URu4B4 (I41/acd): calculated and measured properties

Volume. Experiment gives 11.58 Å³/atom (diffraction). Calculations give 11.64 Å³/atom with DFT-r2SCAN.